DFT results

orthorhombic palladium monogermanide by PET-OMAD-S (machine-learned potential) -> average volume per atom 15.8 Å^3/atom [measured: volume 15.75 Å³/atom (diffraction)]
CsLiI₂ in Immm by PBEsol -> average volume per atom 40.8 Å^3/atom
GaSiSn₂Bi₂ in Pm by HSE12s -> average volume per atom 25.7 Å^3/atom
Ta₄Nb in I4/m by r2SCAN -> average volume per atom 18.0 Å^3/atom
BaMo3Se3 in P63/m by PBEsol -> average volume per atom 21.7 Å^3/atom
Au₄Cu in I4/mmm by MACE-MPA-0 (machine-learned potential) -> average volume per atom 16.9 Å^3/atom
PrVO₃ in Pm3̄m by PBEsol -> average volume per atom 11.0 Å^3/atom [measured: volume 11.77 Å³/atom (diffraction)]
Li₃Si in Immm by optPBE-vdW -> average volume per atom 14.6 Å^3/atom
Nb3AsP2 in Fdd2 by MACE-MPA-0 (machine-learned potential) -> average volume per atom 16.2 Å^3/atom
Heusler MnCo₂Si by PBEsol -> average volume per atom 10.7 Å^3/atom [measured: volume 11.09 Å³/atom (diffraction)]
V3CrAl2C2 in P3m1 by PBEsol -> average volume per atom 11.5 Å^3/atom
MgZn₂F₆ in P3̄1m by PBEsol -> average volume per atom 11.2 Å^3/atom
V₄Rh in C2/m by PET-MAD-S 1.6 (machine-learned potential) -> average volume per atom 13.3 Å^3/atom
Rb2Na2Cu2SbP in Pm by MACE-MPA-0 (machine-learned potential) (remark: doubtful) -> average volume per atom 27.0 Å^3/atom
post-perovskite CaRhO₃ by r2SCAN -> average volume per atom 11.1 Å^3/atom
rock-salt tin selenide in Fm3̄m by optB88-vdW -> average volume per atom 28.8 Å^3/atom [measured: volume 27.27 Å³/atom (diffraction)]